Simulation summary

At the r2SCAN level, Ta₂Ni₂Pt (P4/mbm) shows a shear elastic modulus of 118 GPa, a Young's modulus of elasticity of 307 GPa, a Poisson coefficient of 0.30, a density of 15.7 g/cm3, a bulk modulus of 258 GPa and a universal anisotropy index A^U of 0.15.
According to r2SCAN, Ti₆Al₇ (R-3m) has a shear elastic modulus of 97.1 GPa, a Young's modulus of elasticity of 227 GPa, a Poisson coefficient of 0.17, a density of 3.79 g/cm3, a bulk modulus of 115 GPa and a universal anisotropy index A^U of 0.06.
According to r2SCAN, Ba₂Cu₂P₂Te₂O₁₃ (C2/c) has a shear elastic modulus of 27.2 GPa, a Young's modulus of elasticity of 71.4 GPa, a Poisson coefficient of 0.31, a density of 5.22 g/cm3, a bulk modulus of 54.1 GPa and a universal anisotropy index A^U of 5.4.
At the r2SCAN level, Zr5C4O (Immm) shows a shear elastic modulus of 166 GPa, a Young's modulus of elasticity of 400 GPa, a Poisson coefficient of 0.20, a density of 6.69 g/cm3, a bulk modulus of 224 GPa and a universal anisotropy index A^U of 0.02.
According to r2SCAN, ytterbium trialuminide (Pm-3m) has a shear elastic modulus of 71.7 GPa, a Young's modulus of elasticity of 164 GPa, a Poisson coefficient of 0.14, a density of 5.70 g/cm3, a bulk modulus of 76.3 GPa and a universal anisotropy index A^U of 0.05. As measured, it has a shear modulus of 73.6 GPa (polycrystal, 295 K, resonant ultrasound spectroscopy), a Young's modulus of 174 GPa (polycrystal, hot-pressed, resonant ultrasound spectroscopy), a Poisson's ratio of 0.181 (polycrystal, 97% dense, 295 K, resonant ultrasound spectroscopy), a density of 5.683 g/cm³ (X-ray density) and a bulk modulus of 91.3 GPa (polycrystal, 295 K, resonant ultrasound spectroscopy).
At the r2SCAN level, AgSn₂ (I4/mcm) shows a shear elastic modulus of 10.8 GPa, a Young's modulus of elasticity of 30.7 GPa, a Poisson coefficient of 0.42, a density of 8.06 g/cm3, a bulk modulus of 64.3 GPa and a universal anisotropy index A^U of 1.1.
According to r2SCAN, La₄YIn (P2₁/m) has a shear elastic modulus of 17.7 GPa, a Young's modulus of elasticity of 45.2 GPa, a Poisson coefficient of 0.27, a density of 6.28 g/cm3, a bulk modulus of 33.5 GPa and a universal anisotropy index A^U of 0.41.
At the r2SCAN level, HfMnNiAl₅ (I4mm) shows a shear elastic modulus of 68.9 GPa, a Young's modulus of elasticity of 173 GPa, a Poisson coefficient of 0.25, a density of 5.98 g/cm3, a bulk modulus of 117 GPa and a universal anisotropy index A^U of 0.70.